First-principles data

ordered In0.75Ga0.25S, freestanding sheet by MS2 (remark: doubtful) => electron affinity (EA) 4.37 eV
SrPSe3 [P21/c], +1.5% biaxial strain in the (001) plane, other dimensions held by DFT (PBE) => elastic strain energy 1.401 meV/atom, average in-plane stress (tensile positive) 0.763 GPa
tetragonal GeZr2TiO8 [I-4, #82] by DFT (r2SCAN) (remark: doubtful: it includes the strain energy of another functional's geometry) => enthalpy of formation -3.20 eV per atom
tetragonal CuSnO2 [P4mm, #99] by r2SCAN+rVV10 => density of states within about 0.2 eV of the Fermi energy 0.272 states/eV per atom, average electron speed at the Fermi level 4.622 10⁵ m/s
MgCu2Se2 [P-4m2], +1% uniaxial strain along [100] by HSEsol (remark: doubtful: the step to a band edge, which was taken from another method's bands, may not hold here) => theoretical lowest direct band-gap energy E_dir 0.456 eV
dolomite-type BaB2TiO6 by DFT (PBEsol) => mean atomic volume 12.0 Å3/atom; vs measured: volume = 11.92 Å³/atom (diffraction)
CsSnBr3 [Pm-3m], on the lattice of CsSnI3 by HSE06@PBE => theoretical lowest direct band-gap energy E_dir 1.787 eV
NaCl-type lanthanum monosulfide by optB88-vdW => mean atomic volume 25.8 Å3/atom; vs measured: volume = 24.24 Å³/atom (diffraction)
monoclinic NaLi3Ta2Nb2O12 [Cm, #8], +3% biaxial strain in (001), no Poisson relaxation by CHGNet 0.3.0+D3(BJ) (machine-learned potential) => elastic strain energy 11.43 meV/atom, average in-plane stress (tensile positive) 3.731 GPa
orthorhombic LiTiWO5 [Amm2, #38], uniaxial strain ∥ [001]: +1.5% by DFT (r2SCAN) (remark: doubtful) => density of states within about 0.4 eV of the Fermi energy 0.283 states/eV per atom
Hf2TiSnS8, freestanding sheet, both in-plane lattice constants changed by +1.6% by DFT (PBE) => electron affinity (EA) 5.80 eV
TiVO4 [Pmn21] by SevenNet-0 (machine-learned potential) => mean atomic volume 16.9 Å3/atom